Simulation summary

Zr2Pt2Te3Se5 [Pm], under uniaxial strain of +1.6% in the [010] direction
functional: rev-vdW-DF2
mean atomic volume: 25.2 Å³ per atom

SmCsSe2 [R-3m]
functional: HISS
mean atomic volume: 34.7 Å³ per atom

Mn2FeInN [P4/mmm]
functional: DFT-PBEsol
mean atomic volume: 11.2 Å³ per atom

Mn3Ge [Pm-3m], under uniaxial strain of -1.5% in the [001] direction
functional: DFT-PBEsol
mean atomic volume: 11.6 Å³ per atom

α-carbon tetrafluoride, P = 0.5 GPa
functional: PET-OMat-S+D3(BJ) (machine-learned potential)
mean atomic volume: 12.9 Å³ per atom
expt.: CF4 (C2/c) at ambient pressure: volume = 13.28 Å³/atom (diffraction)

GeSbTe3 [R3m], +3% biaxial strain in the (0001) plane
functional: r2SCAN+rVV10
mean atomic volume: 31.0 Å³ per atom

zinc germanium arsenide [Ama2]
functional: DFT (r2SCAN)
mean atomic volume: 22.7 Å³ per atom
expt.: ZnGeAs2 (I-42d): volume = 22.40 Å³/atom (diffraction)

bismuth niobate [P2/c]
functional: DFT-PBEsol
mean atomic volume: 13.0 Å³ per atom
expt.: BiNbO4 (P-1): volume = 13.55 Å³/atom (diffraction)

AuTlI4 [C2/m]
functional: DFT (r2SCAN)
mean atomic volume: 41.9 Å³ per atom

WPt5 [P4/mmm], P = 16 GPa
functional: EAM (force field)
mean atomic volume: 14.6 Å³ per atom

plutonium trifluoride [P63/mmc], under uniaxial strain of +0.8% in the [11-20] direction
functional: DFT-PBEsol
mean atomic volume: 12.8 Å³ per atom

Mo2ReSSe5 [Cm], P = 8 GPa
functional: rev-vdW-DF2
mean atomic volume: 17.7 Å³ per atom